DFT results

With PET-OMAD-S (machine-learned potential), we obtain for orthorhombic ordered PdGe$_{0.5}$Si$_{0.5}$ (No. 31) a bulk modulus B$_0$ of 147 GPa.
Calculations on the (1 0 0) tetragonal CoAgAl surface (No. 107) (5.8 Å thick layer) with GGA-PBE yield a surface energy γ of 1.63 J m-2.
With GGA-PBEsol, we obtain for Ga substituting for Si (site 2 of 3) in Zr2Ti2Si3Ge (P1) (1 in 12) a substitution energy E$_{sub}$ of 0.31 eV.
Calculations on the (10-10) hexagonal MgCdZnTe$_3$ surface (No. 186) (7.7 Å thick layer) with PET-OMAD-S (machine-learned potential) yield a surface energy γ of 0.25 J m-2.
Calculations on an ultrathin sheet of trigonal ordered GaTe$_{0.5}$Se$_{0.5}$ (No. 164) (layer count 2) with PBE+D4 yield a cleaving energy of 0.33 J m-2.
With GGA-PBEsol, we obtain for the (0 1 0) orthorhombic palladium disulfide surface (No. 61) (8.4 Å thick layer) a surface energy γ of 0.64 J m-2.
With GGA-PBEsol, we obtain for a neutral Ge vacancy in a sheet of GST124 (28-atom simulation cell, with respect to the elemental phases) a formation energy of 1.46 eV.
With GGA-PBE, we obtain for substitutional Sn on the Sb site in A15 Ta$_3$Sb (on 1 of 8 sublattice sites) an average DOS within approximately ±0.4 eV of the Fermi level of 0.513 states/eV per atom.
Calculations on a neutral O vacancy (next to 1 Nb and 1 Zr) in tetragonal Ba$_2$ZrNbO$_6$ (No. 123) (30-atom simulation cell, with respect to the elemental phases) with SevenNet-0 (machine-learned potential) yield a formation energy of 6.29 eV.
With r²SCAN, we obtain for the (1 1 1) cubic nickel disilicide surface (No. 225) (15.6 Å thick layer) an average DOS within approximately ±0.2 eV of the Fermi level of 0.305 states/eV per atom.
Calculations on rhombohedral yttrium oxide (No. 167) with GGA-PBE yield a mean atomic volume of 14.8 Å3/atom. In experiments on Y2O3 (Ia-3), the volume is 14.87 Å³/atom (diffraction).
Calculations on the (1 0 0) orthorhombic platinum digermanide surface (No. 58) (11.5 Å thick layer) with rSCAN yield a work function φ of 4.91 eV.
With GGA-PBEsol, we obtain for substitutional Ge on the Sn site in tetragonal ordered Sn$_{0.5}$Si$_{0.5}$O$_2$ (No. 113) (on 1 of 4 sublattice sites) a lattice parameter a of 4.439 Å, a length of lattice vector c of 5.848 Å, an average distance from the impurity site to the 6 nearest atoms of 1.921 Å and a per-atom volume change ΔV/V$_0$ of -3.089 %.
With MACE-MPA-0+D3(BJ) (machine-learned potential), we obtain for a sheet of Sn3Se2S4 (P-1) (1 layer) a cleaving energy of 0.37 J m-2.
Calculations on trigonal AuCu$_5$Sn$_6$ (No. 164) with GGA-PBE yield a lattice parameter a of 4.226 Å and a length of lattice vector c of 15.59 Å.
With GGA-PBE, we obtain for monoclinic HgZn$_7$Se$_4$S$_4$ (No. 6) an E$_{form}$ of -0.66 eV/atom.
With HSE06, we obtain for the (001) surface of rock-salt PbTe (Fm-3m) (12.9 Å film) a computed minimum vertical band gap of 1.508 eV. Measurements on bulk PbTe (rocksalt, Fm-3m) find a smallest direct gap of 0.32 eV (300 K).
Calculations on Mn substituting for Cd (next to 1 Se and 3 Te) in Cd2HgSeTe2 (P3m1) (1 in 8) with r²SCAN (remark: doubtful: the moment doesn't fit the electron count, so bands are partly filled on this k-mesh) yield a net spin magnetization integrated over the cell of 4.89 μB and a maximum spin magnetic moment on a single atom of 4.358 μB.
With GGA-PBE, we obtain for an ultrathin sheet of Ge$_4$H (Br substituted for the outermost H atoms) a work function φ of 5.45 eV.
With GGA-PBE, we obtain for the (0 1 0) orthorhombic CaAg surface (No. 63) (22.8 Å thick layer) (remark: doubtful) an average DOS within approximately ±0.2 eV of the Fermi level of 0.684 states/eV per atom.
Calculations on substitutional Nb on the Ti site (site 2 of 2) in orthorhombic lanthanum dititanate (No. 36) (on 1 of 8 sublattice sites) with GGA-PBEsol (remark: doubtful: the moment doesn't fit the electron count, so bands are partly filled on this k-mesh) yield a net spin magnetization integrated over the cell of 0.517 μB and a maximum spin magnetic moment on a single atom of 0.066 μB.
With optB88-vdW, we obtain for the (1 1 0) rock-salt lithium chloride surface (No. 225) (14.3 Å thick layer) a computed minimum vertical band gap of 5.204 eV. As measured, bulk LiCl (rock salt, Fm-3m) has a band gap of 9.4 eV (mostly low-temperature values).
With SevenNet-0 (machine-learned potential), we obtain for a neutral N vacancy (6-fold site) in tetragonal Ba$_2$Zr$_2$N$_3$F$_3$ (No. 115) (30-atom simulation cell, with respect to the elemental phases) a formation energy of 4.17 eV.
With HSE03, we obtain for the (1 1 1) cubic sodium sulfide surface (11.3 Å thick layer) a CBM depth below vacuum of 1.44 eV.
With r²SCAN, we obtain for the (10-10) rhombohedral AgLiCl$_2$ surface (No. 166) (6.4 Å thick layer) an ionization energy of 6.20 eV.
Calculations on a slab cut parallel to the (11-20) plane of ZrWC$_2$ (approximately 9 Å thick, indexed in the unit cell of the ordered structure) with r²SCAN yield a work function φ of 3.89 eV.
With vdW-DF-C09, we obtain for Cr3Si-type Mo$_3$Al an average DOS within approximately ±0.4 eV of the Fermi level of 0.429 states/eV per atom.
With GGA-PBEsol, we obtain for the (11-20) surface of CoCu (P-6m2) (3.7 Å film) a total magnetic moment per atom of 0.90 Bohr magnetons per atom.
Calculations on the (11-20) hexagonal Mn$_2$BiAs surface (No. 187) (7.6 Å thick layer) with GGA-PBEsol yield an average DOS within approximately ±0.2 eV of the Fermi level of 0.556 states/eV per atom, a DOS spin polarization near E$_F$ of 0.59 % and a maximum spin magnetic moment on a single atom of 3.164 μB.
Calculations on monoclinic InGaPSb (No. 8) with optB88-vdW (remark: doubtful: it includes the strain energy of another functional's geometry) yield an E$_{form}$ of -0.11 eV/atom.
With r²SCAN, we obtain for the (0 1 0) monoclinic GaAlO$_3$ surface (No. 9) (8.4 Å thick layer) an ionization energy of 7.40 eV.
Calculations on monoclinic Al$_4$GeO$_8$ (No. 12) with GGA-PBEsol yield a mean atomic volume of 10.1 Å3/atom.